## 2H-VTe2 [P63/mmc]
DFT (LDA) results
remark: doubtful
volume: 23.4 A^3/atom
experimental value: VTe2 (C2/m): volume 24.47 Å³/atom (diffraction)